Simulation summary

crystal; space group; case; experimental value; method; remark; result
titanium monoxide; P6_3/mmc; -; TiO (Fm-3m): volume 9.11 Å³/atom (diffraction); GFN1-xTB (tight binding); -; atomic volume 10.0 Å³ per atom
ordered In0.5Al0.5Sb; P-4m2; -; -; DFT (PBEsol); -; bulk modulus B0 48 GPa
CdInGaO4; Imma; -0.75% biaxial strain in the (100) plane; -; DFT (PBE); -; computed energy gap 1.06 eV
ordered Al0.5In0.5GaZnO4; Pm; -1% uniaxial strain along [100]; -; DFT (PBEsol); doubtful; directionally averaged hole effective mass (harmonic mean) 1.142 mₑ
ordered Hf0.75Ti0.25O2; Pmm2; -; -; DFT (PBE); -; formation enthalpy -3.26 eV per atom
ordered ZnZr0.5Ti0.5O3; C2/m; -2% biaxial strain in the (001) plane; -; DFT (PBE); -; "largest O–ligand distance in the first coordination shell 2.178 Å; perpendicular strain ε⊥ along the (001) normal 1.602 %"
ordered W0.25Mo0.75S0.75Te1.25; Cm; +3.6% shear strain between [010] and [001]; -; DFT (LDA); -; computed energy gap 0.47 eV
ordered In0.625Al0.375N; C2/m; +0.5% biaxial strain in the (010) plane; -; DFT (r2SCAN); -; "largest N–ligand distance in the first coordination shell 2.346 Å; perpendicular strain ε⊥ along the (010) normal -0.282 %"
rhombohedral aluminum carbide; R-3m; -1.5% biaxial strain in the (0001) plane; unstrained Al4C3 (R-3m): band gap 2.0 eV (approximate value); hybrid DFT (HSE06); -; computed energy gap 2.13 eV
Li2BiCoO4; Cm; -; -; PBE+U; -; "lattice parameter along the a axis 20.19 Å; b-axis length 3.199 Å; unit-cell parameter c 5.617 Å; conventional-cell β 97.10 °"
layered perovskite strontium orthotitanate; -; -; -; DFT (r2SCAN); -; lowest q = 0 optical phonon frequency ν_opt (minus sign if imaginary) 118.3 1/cm
hafnium disulfide; -; atomically thin sheet, +1.5% biaxial strain in its plane; -; DFT (PBE); without LO-TO splitting; highest-frequency Γ mode without LO–TO splitting 308 1/cm
t-zirconium dioxide; -; +1.2% biaxial strain in the (001) plane; -; DFT (PBE); -; perpendicular strain ε⊥ along the (001) normal -0.461 %
chromium disilicide; P6_422; -1.2% uniaxial strain along [0001]; unstrained CrSi2 (P6222): smallest direct gap 0.67 eV (optical absorption); hybrid DFT (HSE06); -; computed direct band gap 1.603 eV
TiCrO3; R32; +1% biaxial strain in the (0001) plane; -; DFT (PBE); -; atomic volume 10.3 Å³ per atom
Al2AsSb; P3m1; -; -; PET-OMat-S (machine-learned potential); -; atomic volume 26.8 Å³ per atom